First-principles data

We ran DFT (PBE) on InAlPAs (Pmm2) and found that its mean atomic volume is 25 Å³/atom.
We ran r2SCAN meta-GGA on YScIn2N4 (Cm) (+2% biaxial strain in the (100) plane) and found that its mean atomic volume is 13 Å³/atom.
When CaAgAs (P63/mmc) is calculated with MACE-MPA-0 (machine-learned potential), the mean atomic volume is 23 Å³/atom. Measurements on CaAgAs (P-62m) find a volume of 21.32 Å³/atom (diffraction).
We ran GFN1-xTB (tight binding) on cubic indium(III) phosphide (F-43m) ((001)-plane biaxial strain: +1%) and found that its mean atomic volume is 27 Å³/atom. Measurements on unstrained InP (F-43m) find a volume of 25.27 Å³/atom (diffraction).
We ran MACE-MPA-0 (machine-learned potential) on Ba3SrO4 (Pm-3m) and found that its mean atomic volume is 21 Å³/atom.
We ran PBE+U on HoGd4Tl3 (I4/mcm) and found that its mean atomic volume is 30 Å³/atom.
We ran DFT (PBE) on beta-NiZn (Pm-3m) and found that its mean atomic volume is 12 Å³/atom. As measured, it has a volume of 12.30 Å³/atom (diffraction).
When B2 TiZn is calculated with DFT (PBE), the mean atomic volume is 16 Å³/atom.
We ran DFT (PBEsol) on wurtzite SiGe and found that its mean atomic volume is 21 Å³/atom.
We ran MACE-MPA-0 (machine-learned potential) on GeSi4C (P3m1) ((0001)-plane biaxial strain: +2%) and found that its mean atomic volume is 18 Å³/atom.
We ran DFT (PBEsol) on TaSbS5 (I4mm) (remark: doubtful: it relaxed to a cell whose proportions differ from the given one's by over 8%) and found that its mean atomic volume is 32 Å³/atom.
We ran DFT (PBEsol) on TaCuAl2 (I4/mmm) and found that its mean atomic volume is 15 Å³/atom.